Calculated properties

Ru4GeSn (P-6m2) by MACE-MPA-0 (machine-learned potential) → volume 15.0 Å³/atom
RuCo11 (Pmm2), -3% biaxial strain in the (001) plane by MACE-MPA-0 (machine-learned potential) → volume 10.8 Å³/atom
In2GaAlO6 (R3) by MACE-MPA-0 (machine-learned potential) → volume 11.0 Å³/atom
AgCuAu2Sn2 (Immm), -0.75% uniaxial strain along [001] by PBE → volume 19.9 Å³/atom
matlockite-type BiOCl, at 6 GPa by PBE+D3(BJ) → volume 17.2 Å³/atom; vs experiment: BiOCl (P4/nmm) at ambient pressure: volume 18.49 Å³/atom (293 K, diffraction)
KLiH2O2 (Amm2) by PBE → volume 12.8 Å³/atom
Sb2TlP3 (P-6m2) by WC → volume 28.1 Å³/atom
W2MoO9 (P-3m1), +0.8% uniaxial strain along [0001] by CHGNet 0.3.0 (machine-learned potential) → volume 14.4 Å³/atom
NiSi3P4 (I-42m) by LDA → volume 17.0 Å³/atom; vs experiment: volume 17.22 Å³/atom (diffraction)
HfSn2O6 (I4/mmm) by LDA → volume 10.8 Å³/atom
Sc2AlIn3N6 (P1), at 7.5 GPa by PBE → volume 13.8 Å³/atom
GaAlBN3 (P3m1), at 1.5 GPa by PBE → volume 9.4 Å³/atom
AlFe2Si (Fm-3m) by SCAN → volume 10.6 Å³/atom
Sn4Se5S3 (Cm), +0.5% uniaxial strain along [100] by PET-OMat-S+D3(BJ) (machine-learned potential) → volume 25.1 Å³/atom
Sr2TiBiO6 (P4/mmm) by PBEsol → volume 14.0 Å³/atom
SnCd2S3 (I4/mmm) by LDA → volume 20.4 Å³/atom
Pb3CdSeTe3 (Pmmm) by PBE → volume 32.7 Å³/atom
Zr3N4 (Fd-3m) by PBE → volume 13.6 Å³/atom; vs experiment: Zr3N4 (I-43d): volume 10.94 Å³/atom (diffraction)
Li4ClI3 (Cm), at 0.5 GPa by PBE → volume 29.4 Å³/atom
Ca2TiGeO6 (R3) by MACE-MPA-0 (machine-learned potential) → volume 12.2 Å³/atom
FeMn3 (Pm-3m) by PET-OMat-S (machine-learned potential) → volume 11.3 Å³/atom
Ga4AsP3 (P-43m) by GFN1-xTB (tight binding) → volume 22.8 Å³/atom
monoclinic AlNbO4 (C2/m) by PBEsol → volume 11.7 Å³/atom
VNbMo2O10 (P4mm) by CHGNet 0.3.0 (machine-learned potential) (remark: doubtful: it relaxed to a cell whose proportions differ from the given one's by over 8%) → volume 14.4 Å³/atom
MgReAs2 (R3m) by PBE → volume 24.3 Å³/atom
Zr6CN3 (R3), +0.75% uniaxial strain along [0001] by PET-MAD-S 1.6 (machine-learned potential) → volume 14.8 Å³/atom
Ga4AlSb5 (R3m) by PBE → volume 30.1 Å³/atom
In2Al2As2SbP (Pm), -1% biaxial strain in the (100) plane by PET-OMAD-S+D3(BJ) (machine-learned potential) → volume 25.2 Å³/atom
half-Heusler LuPtBi by PBE → volume 24.8 Å³/atom
24R-SiC, +2.4% biaxial strain in the (0001) plane by Tersoff (force field) → volume 10.2 Å³/atom; vs experiment: unstrained SiC (24-layer polytype, R3m): volume 10.37 Å³/atom (diffraction)
TaIrCoNi (Pmmm) by PBEsol → volume 12.8 Å³/atom
Er2Fe2CoCu (Amm2) by PBE → volume 15.7 Å³/atom